Calculated properties

FeMoLa2Si2 (P-4m2, #115) by DFT-PBE -> volume 21.3 Å³/atom
PdGeO2 (R-3m, #166), -2.4% biaxial strain in the (0001) plane by MACE-MPA-0 (machine-learned potential) -> volume 12.1 Å³/atom
AlBNAs (P-6m2, #187) by PET-OMat-S+D3(BJ) (machine-learned potential) -> volume 14.9 Å³/atom
hexagonal La2O3 (P-3m1, #164) by DFT-PBE -> volume 16.7 Å³/atom; vs experiment: La2O3 (Ia-3): volume = 18.62 Å³/atom (diffraction)
Al2HgTe4 (I-4, #82), at 1 GPa by DFT (LDA) -> volume 29.5 Å³/atom
ZrMoN2 (R-3m) by optB88-vdW -> volume 11.2 Å³/atom
CoLi6Cl8 Suzuki phase by MACE-MPA-0 (machine-learned potential) -> volume 18.5 Å³/atom; vs experiment: volume = 17.99 Å³/atom (diffraction)
Ni3PdSi8 (P4/mmm, #123) by MACE-MPA-0 (machine-learned potential) -> volume 14.2 Å³/atom
Ti8Si7Ge (P2/m), -1.2% uniaxial strain along [100] by PET-OMAD-S (machine-learned potential) -> volume 14.2 Å³/atom
B2 ZnAu (Pm-3m, #221), -3.6% biaxial strain in the (001) plane by DFT (LDA) -> volume 14.9 Å³/atom; vs experiment: unstrained ZnAu (Pm-3m): volume = 15.58 Å³/atom (diffraction)
PdNi3 (C2/m, #12) by DFT-PBEsol -> volume 11.5 Å³/atom
MnHfCaSrO6 (Pmmm, #47) by MACE-MPA-0 (machine-learned potential) -> volume 12.6 Å³/atom
ordered Zr0.125Ti0.875N (C2/m, #12), +0.5% biaxial strain in the (001) plane by PET-OMat-S (machine-learned potential) -> volume 10.0 Å³/atom
TaInB4 (Pmmm) by DFT-PBEsol -> volume 10.1 Å³/atom
CoSiSb (Pbca) by DFT-PBE -> volume 17.0 Å³/atom
Sn4S3Se4Te (P3m1) by r2SCAN+D3(BJ) -> volume 24.8 Å³/atom